Computed values

At the DFT-LDA level, MgZnO2 (space group P3m1) (remark: doubtful: it includes the strain energy of another functional's geometry) shows a formation energy of -2.4 eV/atom. At the PET-MAD-S 1.6+D3(BJ) (machine-learned potential) level, trigonal Mo2SeTe3 (space group P3m1, #156) (+1% uniaxial strain along [11-20]) shows a volume of 24 Å³/atom. According to HSE, orthorhombic HfGeO4 (space group Cmmm, #65) has a computed smallest direct gap of 3.189 eV. According to GLLB-SC, rhombohedral BiVLi2O6 (space group R3, #146) has a computed band gap of 2.6 eV. According to GW (G0W0@PBE), marcasite-type RuP2 (space group Pnnm) has a computed smallest direct gap of 1.511 eV. According to PBE+D3(BJ), trigonal GaIn3Se3S (space group P3m1, #156) (+2.4% uniaxial strain along [11-20]) has a mean transverse strain of -0.660 %. At the r²SCAN level, cubic In3Lu (space group Pm-3m, #221) (on the lattice of LaIn3) (remark: doubtful) shows a density of states within about 0.2 eV of the Fermi level of 0.398 states/eV per atom and a mean Fermi velocity of 8.175 10⁵ m/s. At the RPBE level, Ti2P3I3 (space group Pm) (remark: doubtful: it includes the strain energy of another functional's geometry) shows a formation energy of -0.4 eV/atom. According to GW (G0W0@PBEsol), hexagonal Ba2CsPI2 (space group P-6m2, #187) (+2.25% shear strain between [0001] and [11-20]) has a computed band gap of 2.0 eV. At the r²SCAN level, orthorhombic VZrN2 (space group Pmmn, #59) (on the lattice of ZrTiN2) shows a density of states within about 0.2 eV of the Fermi level of 0.535 states/eV per atom. In experiments on unstrained Ta5Si3 (β, Si3W5 type, I4/mcm), the density is 13.3 g/cm³. In experiments on unstrained Ta5Si3 (β, W5Si3 type, I4/mcm), a = 9.88, c = 5.06 Å. At the r²SCAN level, α-Ta5Si3 (space group I4/mcm, #140) (-0.5% biaxial strain in the (110) plane) shows a lattice constant a of 6.526 Å, a lattice constant c of 11.81 Å, a density of 13.06 g/cm³, a mean distance to the nearest neighbour of 2.552 Å, a shortest distance from Ta to its first shell of neighbours of 2.555 Å and a longest distance from Ta to its first shell of neighbours of 3.199 Å. According to DFT-LDA, In2SeS (space group R3m) has an electron effective mass of 0.08 m_e. At the DFT-LDA level, rhombohedral ZnMnPBr (space group R3m, #160) (remark: doubtful) shows a density of states within about 0.2 eV of the Fermi level of 0.235 states/eV per atom and a spin polarisation near the Fermi level of -29.07 %. At the SevenNet-0 (machine-learned potential) level, monoclinic ZnCd2SSe2 (space group Cm, #8) (+2% biaxial strain in the (100) plane, other dimensions held) shows an energy relative to the unstrained cell of 6.858 meV/atom and a mean in-plane stress, positive in tension of 2.000 GPa. At the SevenNet-0+D3(BJ) (machine-learned potential) level, CdCl2-type CdBr2 (space group R-3m, #166) shows a bulk modulus of 19 GPa. In the lab, Si0.5Ge0.5 (diamond-type random alloy, Fd-3m) shows a highest zone-centre phonon of 490 cm⁻¹ (film, 300 K, Raman scattering). At the PW91 level, wurtzite SiGe (space group P63mc) (remark: without LO-TO splitting) shows a highest zone-center phonon of 399 cm-1. At the SevenNet-l3i5+D3(BJ) (machine-learned potential) level, In2GaAlS6 (space group R3) shows a bulk modulus of 83 GPa. According to vdW-DF-cx, rhombohedral InScN2 (space group R-3m, #166) has a shear modulus (Hill average) of 109.7 GPa, a Young's modulus (Hill average) of 275.8 GPa, an elastic constant C11 of 375.0 GPa, an elastic constant C12 of 106.7 GPa and an elastic constant C13 of 98.86 GPa. At the GGA-PBE level, tetragonal Al3Li3N2F6 (space group P-4m2, #115) (at 8 GPa) shows a volume of 9 Å³/atom. According to RPBE, tetragonal GeSb2S4 (space group I-4m2, #119) (at 1 GPa) has a volume of 24 Å³/atom. At the GGA-PBE level, an ultrathin sheet of Tl2ClI (+3% biaxial strain in its plane) (remark: doubtful) shows an electron affinity of 2.9 eV. At the r²SCAN+rVV10 level, cubic AuRb (space group Pm-3m, #221) (on the lattice of CsAu) shows a shear modulus (Hill average) of 7.38 GPa, a Young's modulus (Hill average) of 17.63 GPa, an elastic constant C11 of 19.56 GPa, an elastic constant C12 of 4.67 GPa and an elastic constant C44 of 7.33 GPa. At the GGA-PBEsol level, monoclinic Ge2SnN4 (space group Cc, #9) shows an electron effective mass of 0.15 m_e. According to PBE0+D3(BJ)-ATM, rhombohedral SnGe3C4 (space group R-3m, #166) has a computed band gap of 1.4 eV. In the lab, PbTaSe2 (P-6m2) shows a volume of 23.96 Å³/atom (diffraction). According to GGA-PBEsol, hexagonal PbTaSe2 (space group P-6m2, #187) has a volume of 24 Å³/atom. At the GGA-PBE level, orthorhombic PtCo2Fe3 (space group Imma, #74) (+0.5% biaxial strain in the (001) plane) shows a magnetic moment of 2.0 μB/atom. At the RPBE level, tetragonal MoGeSi (space group I4mm, #107) (+3% biaxial strain in the (001) plane, other dimensions held) (remark: doubtful) shows a density of states within about 0.2 eV of the Fermi level of 0.131 states/eV per atom. Experimentally, MoWS2Se2 (alloy, P63/mmc) has an optical gap of 1.74 eV (nanostructure, UV-Vis absorbance). According to DFT-LDA, hexagonal MoWS2Se2 (space group P-6m2, #187) has a computed band gap of 0.6 eV. When TiO2 (C2/m) is measured, a = 12.197, b = 3.754, c = 6.535 Å (on the paper's own axes) and the density is 3.73 g/cm³ (TiO2(B), monoclinic). According to GGA-PBE, bronze-phase TiO2 has a lattice constant a of 12.27 Å, a lattice constant b of 3.755 Å, a lattice constant c of 6.625 Å, a density of 3.634 g/cm³, a mean distance to the nearest neighbour of 1.861 Å and a β of the conventional cell of 107.0 °. At the MACE-MPA-0 (machine-learned potential) level, cubic AgSr2O6I (space group Fm-3m, #225) (on the lattice of Ba2AgO6I) shows an elastic constant C11 of 96.70 GPa, an elastic constant C12 of 38.18 GPa and an elastic constant C44 of -8.29 GPa. According to GGA-PBEsol, monoclinic CPb3 (space group Pm, #6) (-2.4% uniaxial strain along [100]) has a density of states within about 0.4 eV of the Fermi level of 0.381 states/eV per atom, an energy relative to the unstrained cell of 1.083 meV/atom and a uniaxial stress, positive in tension of -0.463 GPa. In the lab, NiCl2 (R-3m) shows a bulk modulus of 25.3 GPa. At the vdW-DF-cx level, trigonal NiCl2 (space group P-3m1, #164) shows a bulk modulus of 32 GPa.